First-principles data

- YLuZr₂O₇ (#74): r2SCAN cell volume per atom 13 A^3/atom
- C₂Si₃ (#12): PBEsol cell volume per atom 12 A^3/atom
- germanium monotelluride (GeTe) (#62): rVV10 cell volume per atom 29 A^3/atom [expt.: GeTe (Fm-3m): volume = 27.16 Å³/atom (diffraction)]
- B₂NP (#164): rev-vdW-DF2 cell volume per atom 8 A^3/atom
- SnSi₂O₆ (#5), +1.2% (100) biaxial strain: SevenNet-l3i5 (machine-learned potential) cell volume per atom 15 A^3/atom
- LaY (P-6m2), +1.2% biaxial strain in the (0001) plane: PBEsol cell volume per atom 33 A^3/atom
- CoNi₃B₂ (#42), +2% strain applied along the [001] axis: PET-OMat-S (machine-learned potential) cell volume per atom 9 A^3/atom
- ZrCu (#187): PET-OMat-S (machine-learned potential) cell volume per atom 18 A^3/atom
- Sr₂ZrPbO₆ (#123): SevenNet-0 (machine-learned potential) cell volume per atom 15 A^3/atom
- GeSi₂ (#12): r2SCAN cell volume per atom 21 A^3/atom
- Li₂IrGa (#216): MS2 cell volume per atom 13 A^3/atom [expt.: Li2IrGa (Fm-3m): volume = 13.77 Å³/atom (diffraction)]
- CdZnSeTe (R3m): LDA cell volume per atom 27 A^3/atom
- nickel disilicide (NiSi₂) (#225), +2% (001) biaxial strain: PBEsol cell volume per atom 13 A^3/atom [expt.: unstrained NiSi2 (Fm-3m): volume = 13.17 Å³/atom (diffraction)]
- WMoSSe₃ (#156), +1% (0001) biaxial strain: GFN1-xTB (tight binding) cell volume per atom 19 A^3/atom
- TiNbAlC (P-3m1): LDA cell volume per atom 14 A^3/atom
- ordered W₀.₅Mo₀.₅N (#164), +2.4% (101̄0) biaxial strain: PBE cell volume per atom 10 A^3/atom